## rhombohedral Al2BGa2P5 (R3m, no. 160)
PBEsol results
average volume per atom: 19 Å^3/atom

## rhombohedral Bi2CaZr (R-3m, no. 166), +1.2% uniaxial strain along [1-100]
PET-OMat-S (machine-learned potential) results
average volume per atom: 30 Å^3/atom

## tetragonal Hf2SbTi (P4/mmm, no. 123)
PET-OMat-S (machine-learned potential) results
average volume per atom: 21 Å^3/atom

## CaAl2O4 (P21/m)
vdW-DF results
average volume per atom: 11 Å^3/atom
expt.: CaAl2O4 (P21/c): volume = 12.73 Å³/atom (diffraction)

## orthorhombic LuN2OTa (Fmm2, no. 42)
SCAN results
average volume per atom: 12 Å^3/atom

## InAl2N3 (Imm2), +1.2% biaxial strain in the (001) plane
r2SCAN results
average volume per atom: 12 Å^3/atom

## PtPbF6 (R-3)
r²SCAN0 results
average volume per atom: 16 Å^3/atom

## rhombohedral CdMg2O4Zn (R-3m, no. 166), at 15 GPa
r2SCAN results
average volume per atom: 10 Å^3/atom